First-principles data

Task: estimate the DFT (PBEsol) result for trigonal Pb3Si2C3 (space group P3m1).
Answer: average DOS within approximately ±0.2 eV of the Fermi level 0.319 states/eV per atom

Task: estimate the DFT (PBE) result for rhombohedral AgScF4 (space group R-3m) (remark: doubtful).
Answer: harmonic average of the effective mass of holes over crystal directions 5.001 m0

Task: estimate the r2SCAN+rVV10 result for 1T-TiSe2 (-1.2% biaxial strain in the (0001) plane) (remark: without LO-TO splitting).
Answer: ω_max(Γ) 313 cm⁻¹

Q: What does DFT (PBE) give for rhombohedral MgHg4S5 (space group R3m)?
A: The density is 6.256 g/cm3, the average nearest-neighbor distance is 2.558 Å, the unit-cell parameter a is 4.203 Å, the c is 51.36 Å and the average Hg-site bond length (4 nearest neighbors) is 2.590 Å.

Q: What does DFT (r2SCAN) give for orthorhombic YHf2Zr (space group Pmm2) (+1.2% uniaxial strain along [001]) (remark: without LO-TO splitting)?
A: The ω_max(Γ) is 170 cm⁻¹.

Task: estimate the MACE-MPA-0+D3(BJ) (machine-learned potential) result for 3R-MoS2 (space group R3m) (at 0.5 GPa).
Answer: lowest Γ-point phonon frequency excluding acoustic modes (imaginary reported as negative) 293.1 cm⁻¹

When Zr3N4 (Pnma) is measured, the Young's modulus is 171.5 GPa (film, mean of five paired hardness and modulus readings).
Task: estimate the DFT (PBEsol) result for cubic Zr3N4 (space group I-43d).
Answer: isotropic shear modulus μ (Hill approximation) 16.30 GPa, polycrystalline Young's modulus (Hill) 46.66 GPa, C11 117.5 GPa, C12 110.7 GPa and C44 39.65 GPa

Task: estimate the WC result for hexagonal SiSn (space group P63mc).
Answer: V/N 26.9 Å^3/atom